Computed values

Task: estimate the PET-OMAD-S (machine-learned potential) result for ordered Hf0.25Ti0.75N (space group Cmmm) (+2% biaxial strain parallel to (001)).
Answer: volume 10.1 A^3/atom

Q: What does DFT-PBEsol give for HfMoN3Ti (space group P3m1) (-3% biaxial strain parallel to (11-20))?
A: The volume is 9.9 A^3/atom.

Task: estimate the revTPSS result for antiperovskite AuCa3N.
Answer: volume 22.4 A^3/atom
When it is measured, the volume is 22.42 Å³/atom (diffraction).

Task: estimate the GFN1-xTB (tight binding) result for ordered InAs0.75P0.25 (space group P-43m).
Answer: volume 27.7 A^3/atom

Q: What does PET-OMat-S (machine-learned potential) give for Hf2TiN2O (space group I4/mmm) (at 8 GPa)?
A: The volume is 10.8 A^3/atom.

Q: What does DFT-r2SCAN give for AuCuSn2 (space group Pnnm) (under uniaxial strain of -2% in the [010] direction)?
A: The volume is 20.8 A^3/atom.

Q: What does PET-MAD-S 1.6 (machine-learned potential) give for ordered Ga0.5Al0.5P (space group Cm)?
A: The volume is 20.4 A^3/atom.

Q: What does rev-vdW-DF2 give for ordered In0.75Ga0.25Se0.5S0.5 (space group P3m1) (+1.5% biaxial strain parallel to (0001))?
A: The volume is 27.8 A^3/atom.

Task: estimate the TPSS result for CsCl-type RuSc (4 GPa).
Answer: volume 15.9 A^3/atom
Experiment gives RuSc (Pm-3m) at ambient pressure a volume of 16.43 Å³/atom (diffraction).

Q: What does DFT-PBE give for AlMgO4Sc (space group Aem2) (6 GPa)?
A: The volume is 10.9 A^3/atom.

Task: estimate the DFT-PBE result for ordered InP0.2As0.8 (space group I-4m2) (+4.5% biaxial strain parallel to (001)).
Answer: volume 30.1 A^3/atom

Q: What does PET-OMat-S+D3(BJ) (machine-learned potential) give for ordered SnS0.5Se1.5 (space group P3m1) (-2.25% biaxial strain parallel to (0001))?
A: The volume is 24.3 A^3/atom.